First-principles data

ZnO in F-43m, at 9 GPa by CHGNet 0.3.0 (machine-learned potential) → V/N 11.7 Å³/atom; vs expt.: ZnO (P63mc) at ambient pressure: volume 11.90 Å³/atom (293 K, diffraction)
SrCd₂Ge₂ in I4/mmm by PBEsol → V/N 23.3 Å³/atom; vs expt.: volume 24.18 Å³/atom (diffraction)
sanmartinite (zinc tungsten oxide) by MACE-MPA-0 (machine-learned potential) → V/N 11.6 Å³/atom; vs expt.: volume 11.03 Å³/atom (diffraction)
zinc-blende boron monophosphide in F-43m, 6 GPa by PET-MAD-S 1.6 (machine-learned potential) → V/N 11.3 Å³/atom; vs expt.: BP (F-43m) at ambient pressure: volume 11.77 Å³/atom (diffraction)
GaScIn₂N₄ in R-3m by LDA → V/N 11.1 Å³/atom
Ga₃P₂As in P3m1 by r²SCAN+D3(BJ) → V/N 20.8 Å³/atom
Li (metallic lithium) in Im-3m by PBEsol → V/N 20.3 Å³/atom; vs expt.: volume 21.61 Å³/atom (293 K, diffraction)
rock-salt ScS in Fm-3m, +1.5% uniaxial strain along [110] by PBE → V/N 17.9 Å³/atom; vs expt.: unstrained ScS (Fm-3m): volume 17.23 Å³/atom (diffraction)
NaMgAs in P4/nmm by revTPSS → V/N 23.1 Å³/atom; vs expt.: volume 23.26 Å³/atom (diffraction)
LiC in Immm, +1.6% equibiaxial strain in (001) by WC → V/N 11.8 Å³/atom; vs expt.: unstrained LiC (Immm): volume 11.99 Å³/atom (diffraction)
Cu₂Al₃ in P-3m1, +2% equibiaxial strain in (0001) by rVV10 → V/N 15.7 Å³/atom
KSnP in P6₃/mmc by PBEsol+D3 → V/N 29.8 Å³/atom
cooperite (platinum monosulfide) by PET-OMAD-S (machine-learned potential) → V/N 18.3 Å³/atom; vs expt.: volume 18.36 Å³/atom (diffraction)
TaWC in P3m1 by PET-OMAD-S (machine-learned potential) → V/N 12.9 Å³/atom
B₂AsN in P-4m2 by r²SCAN → V/N 9.6 Å³/atom
ZnTe in F-43m by SevenNet-l3i5 (machine-learned potential) → V/N 29.6 Å³/atom; vs expt.: volume 28.22 Å³/atom (diffraction)